As measured, Al0.8Ga0.2Sb (alloy, F-43m) has a band gap of 1.49 eV (300 K, cast ingot, p-type 8.6e17 to 2.8e18 cm-3, optical). Al₄GaSb₅ (Cm) was studied in PBEsol, where its calculated widest gap near the Fermi level equals 0.980 eV and its calculated gap between filled and empty levels equals 0.980 eV.
Zn substituting for Cu in ScCuOS (Pmm2) (25% Zn) was studied in PBE, where its calculated widest gap near the Fermi level equals 0.343 eV and its calculated gap between filled and empty levels equals 0.000 eV.
A neutral Se vacancy defect (next to 1 Ge and 2 Sn) in SnGe₃SSe₃ (Pm) (32-atom supercell) was studied in HSE06@PBE, where its calculated widest gap near the Fermi level equals 1.041 eV and its calculated gap between filled and empty levels equals 1.041 eV.
H₂FeSO₅ (C2/c) was studied in PBE0 (remark: doubtful), where its calculated widest gap near the Fermi level equals 4.643 eV.
Within PBE0@PBE, a nanosheet of indium(II) telluride (InTe) is found to have a calculated widest gap near the Fermi level of 2.977 eV and a calculated gap between filled and empty levels of 2.977 eV.
MoWSSe₃ (P3m1) was studied in HSE06@PBE (remark: doubtful: the step to a band edge, which was taken from another method's bands, may not hold here), where its calculated widest gap near the Fermi level equals 1.228 eV and its calculated gap between filled and empty levels equals 1.228 eV.
Mn at the Al position (site 1 of 2) in AlGaN₂ (P3m1) (site fraction 1/8) was studied in HSEsol, where its calculated widest gap near the Fermi level equals 1.620 eV, its calculated gap between filled and empty levels equals 0.997 eV and its largest spin moment on one atom equals 3.722 μB.
Within r2SCAN, GaScO₃ (Cm) is found to have a calculated widest gap near the Fermi level of 3.385 eV and a calculated gap between filled and empty levels of 3.385 eV.
Experimentally, Al0.5In0.5N (alloy, wurtzite, P63mc) has an optical gap of 2.56 eV (film, sputtered on sapphire, degenerate n-type 10^20-10^21 cm-3, Burstein-Moss shifted). Si at the In position in AlInN₂ (R3m) (site fraction 1/7) was studied in r2SCAN, where its calculated widest gap near the Fermi level equals 1.664 eV and its calculated gap between filled and empty levels equals 0.000 eV.
Within HSE06, neutral Nb on the vanadium site in VNbO₅ (Cm) (28-atom supercell) is found to have a calculated widest gap near the Fermi level of 3.185 eV and a calculated gap between filled and empty levels of 3.185 eV.
Within AM05, AgNaSe (P4/nmm) is found to have a calculated widest gap near the Fermi level of 0.291 eV and a calculated gap between filled and empty levels of 0.291 eV.
Within HSE06+D3(BJ), a neutral O vacancy (site 6 of 8) in Sn4Si3GeO16 (Imm2) (24-atom cell) is found to have a calculated widest gap near the Fermi level of 2.433 eV and a calculated gap between filled and empty levels of 2.433 eV.
Ga at the Ge position in GeSi₄C₅ (I4̄m2) (site fraction 1/5) was studied in PBE, where its calculated widest gap near the Fermi level equals 1.319 eV and its calculated gap between filled and empty levels equals 0.000 eV.
When unstrained Cu2O (cubic) is measured, the band gap is 2.17 eV (0 K, direct). Within PBEsol+D3(BJ), red copper oxide (Cu₂O) (Cmme) (with +2.4% equibiaxial strain applied parallel to (110)) is found to have a calculated widest gap near the Fermi level of 0.322 eV and a calculated gap between filled and empty levels of 0.322 eV.
Within PBE0, Sn₄Ge₂SeTe₅ (P3m1) is found to have a calculated widest gap near the Fermi level of 1.110 eV and a calculated gap between filled and empty levels of 1.110 eV.
Within r2SCAN+D3(BJ), a neutral Al vacancy defect (next to 2 Cl and 4 Se) in Al₂Se₂ClBr (Pmm2) (24-atom supercell, -1.2% in-plane biaxial strain, (001)-oriented in the ordered crystal's frame) is found to have a calculated widest gap near the Fermi level of 1.715 eV and a calculated gap between filled and empty levels of 0.199 eV.
Within LAK, CdMgS₂ (R3̄m) is found to have a calculated widest gap near the Fermi level of 2.300 eV and a calculated gap between filled and empty levels of 2.300 eV.
Within HSE06@PBE, AlGa₂As₃ (Imm2) is found to have a calculated widest gap near the Fermi level of 1.627 eV and a calculated gap between filled and empty levels of 1.627 eV.
Within optB88-vdW, Ge at the Si position (site 6 of 7) in SnSi₅ (Fmm2) (site fraction 1/30) is found to have a calculated widest gap near the Fermi level of 0.211 eV.
Within HSE06@PBE, RbMgH3 (Pm-3m) is found to have a calculated widest gap near the Fermi level of 3.345 eV and a calculated gap between filled and empty levels of 3.345 eV.
Within HSE06@PBE, RbCsSCl₆ (F4̄3m) is found to have a calculated widest gap near the Fermi level of 3.104 eV and a calculated gap between filled and empty levels of 3.104 eV.
When Pb3O4 (P42/mbc) is measured, the band gap is 2.25 eV (red lead). red lead (Pb₃O₄) was studied in HSE06@PBE, where its calculated widest gap near the Fermi level equals 2.005 eV and its calculated gap between filled and empty levels equals 2.005 eV.
Zn₄Te₃S (P4̄3m) was studied in GLLB-SC, where its calculated widest gap near the Fermi level equals 1.902 eV and its calculated gap between filled and empty levels equals 1.902 eV.
Within HSE06@PBE, spinel zinc gallium oxide is found to have a calculated widest gap near the Fermi level of 3.993 eV and a calculated gap between filled and empty levels of 3.993 eV.
Zn substituting for Ca (5-fold site) in Ca2Mg4AsN3 (P1) (1 in 6) was studied in r2SCAN, where its calculated widest gap near the Fermi level equals 0.913 eV and its calculated gap between filled and empty levels equals 0.913 eV.
ilmenite-type LiAsO3 (R-3) was studied in HSE06@PBE, where its calculated widest gap near the Fermi level equals 5.502 eV and its calculated gap between filled and empty levels equals 5.502 eV.
In the lab, Mg0.25Zn0.75O (alloy, wurtzite, P63mc) shows a band gap of 3.8 eV (film, 300 K, optical absorption). Within HSE06, Fe at the Zn position (site 1 of 3) in Zn₃MgO₄ (P3m1) (site fraction 1/12) (remark: doubtful) is found to have a calculated widest gap near the Fermi level of 1.591 eV.
Within HSE06@PBE, a neutral native O interstitial in Al₂GaInO₆ (Cm) (30-atom supercell) is found to have a calculated widest gap near the Fermi level of 4.487 eV and a calculated gap between filled and empty levels of 4.487 eV.
Within HSE06, Ca at the Y position in Ga₂InYN₄ (I4̄) (site fraction 1/4) is found to have a calculated widest gap near the Fermi level of 1.521 eV, a calculated gap between filled and empty levels of 0.000 eV, a net spin moment of the cell of 1 μB and a largest spin moment on one atom of 0.177 μB.
In experiments on BaZrO3 (Pm-3m), the band gap is 5.33 eV (cubic perovskite). Within PBEsol, cubic barium zirconium oxide (Pm3̄m) is found to have a calculated widest gap near the Fermi level of 3.112 eV and a calculated gap between filled and empty levels of 3.112 eV.
In the lab, undoped CdS (sphalerite, F-43m) shows a band gap of 2.42 eV (298 K). In at the Cd position in zincblende cadmium monosulfide (F4̄3m) (site fraction 1/16) was studied in SCAN, where its calculated widest gap near the Fermi level equals 1.364 eV and its calculated gap between filled and empty levels equals 0.000 eV.
A neutral O vacancy (next to 1 Ge, 1 Si and 1 Sn) in Sn2SiGeO8 (Immm) (24-atom cell) was studied in LAK, where its calculated widest gap near the Fermi level equals 2.412 eV and its calculated gap between filled and empty levels equals 2.412 eV.